Simulation summary

CrFeSb8 in C2/c
functional: PBE
volume: 27.1 Å³ per atom

monoclinic trinickel tetraselenide
functional: PBEsol
volume: 16.0 Å³ per atom
expt.: volume = 16.79 Å³/atom (diffraction)

YHF in F-43m, #216, at 12 GPa
functional: PBE
volume: 11.9 Å³ per atom

AlBAsSb in R3m, #160, +0.75% biaxial strain in the (0001) plane
functional: PBE
volume: 21.8 Å³ per atom

HfAgGa2 in P4/mmm, #123
functional: r2SCAN
volume: 17.1 Å³ per atom

RbPbI2Br in Pmmm, #47, at 1.5 GPa
functional: revTPSS
volume: 41.5 Å³ per atom

CdIn2HfO6 in P-6m2, #187
functional: PBE
volume: 14.4 Å³ per atom

ScIn3Al2N6 in P3m1, #156, +3% uniaxial strain along [0001]
functional: PET-OMAD-S (machine-learned potential)
volume: 13.8 Å³ per atom

Na2Zn3Te4 in P-43m, #215, +0.5% biaxial strain in the (111) plane
functional: LDA
volume: 28.5 Å³ per atom

delafossite silver indium oxide
functional: SevenNet-0 (machine-learned potential)
volume: 15.4 Å³ per atom
expt.: volume = 14.63 Å³/atom (diffraction)

InP in P-6m2
functional: PET-OMat-S (machine-learned potential)
volume: 22.2 Å³ per atom
expt.: InP (F-43m): volume = 25.41 Å³/atom (diffraction)

LiAlSn2O6 in Pmm2, #25
functional: rigid-ion Morse (force field)
volume: 11.9 Å³ per atom

Hg3ZnTe4 in P-4m2, +2.4% biaxial strain in the (001) plane
functional: AM05
volume: 34.7 Å³ per atom

FeCoMn2 in Fm-3m, #225
functional: PBE
volume: 11.4 Å³ per atom

WMo3Se8 in P-6m2
functional: rVV10
volume: 21.4 Å³ per atom

CaMn2Ge2 in I4/mmm, #139
functional: PBE
volume: 17.5 Å³ per atom
expt.: volume = 18.92 Å³/atom (diffraction)

InB2AlN4 in P-4m2
functional: r2SCAN
volume: 9.0 Å³ per atom

ordered Al0.75In0.25P in P-43m, #215, +0.5% uniaxial strain along [001]
functional: GFN1-xTB (tight binding)
volume: 22.7 Å³ per atom

InGaAsBi in Pmm2, #25
functional: PBEsol
volume: 29.8 Å³ per atom

TaIrCoAl in P4mm, #99
functional: PBEsol
volume: 13.5 Å³ per atom

ordered CdS0.5Se0.5 in R-3m, #166
functional: PBEsol
volume: 20.9 Å³ per atom

GaAlNAs in P3m1
functional: PET-OMat-S (machine-learned potential)
volume: 17.1 Å³ per atom

LaLuAl2O6 in I-42m
functional: MACE-MPA-0+D3(BJ) (machine-learned potential)
volume: 10.4 Å³ per atom

ordered In0.25Ga0.5Al0.25P in P-4m2, #115, +1.5% uniaxial strain along [001]
functional: PBEsol
volume: 21.5 Å³ per atom